Computed values

La2Pd2PBiO2 (P4mm), at 5 GPa | r2SCAN | volume per atom: 18.7 Å³ per atom
Ti4W (I4/m) | SevenNet-l3i5 (machine-learned potential) | volume per atom: 16.6 Å³ per atom
Ge2Si (Imm2), under uniaxial strain of -3% in the [001] direction | PBEsol | volume per atom: 21.5 Å³ per atom
HfHgTe2 (P3m1) | PET-OMat-S (machine-learned potential) | volume per atom: 36.9 Å³ per atom
Ir3Ga (Cmmm) | r2SCAN+SOC | volume per atom: 14.2 Å³ per atom
c-BAs | PBEsol | volume per atom: 13.6 Å³ per atom [experimental value: volume 13.63 Å³/atom (diffraction)]
Hg4SSe2Te (Pmm2) | HSE06 | volume per atom: 29.9 Å³ per atom
HfFeIrIn (F-43m), +1.2% isotropic strain within the (110) plane | OFR2 | volume per atom: 15.9 Å³ per atom
CaSnS2 (P4/mmm) | r2SCAN | volume per atom: 23.9 Å³ per atom
MgHN (Ama2) | AM05 | volume per atom: 9.6 Å³ per atom [experimental value: MgHN (P6/m): volume 11.87 Å³/atom (300 K, diffraction)]
2H-NbS2, +1.2% isotropic strain within the (0001) plane | r2SCAN+rVV10 | volume per atom: 19.9 Å³ per atom
VMoGe4 (Cmmm) | OFR2 | volume per atom: 14.7 Å³ per atom
LaAuAs (I41md) | HSE06 | volume per atom: 23.9 Å³ per atom
Y3PdGa2 (P4/mmm) | PBEsol | volume per atom: 21.6 Å³ per atom
Lu2N (P-3m1) | MS-B86bl | volume per atom: 18.8 Å³ per atom
CaMg2H6 (P4/mmm), +1.6% isotropic strain within the (110) plane | r2SCAN | volume per atom: 12.0 Å³ per atom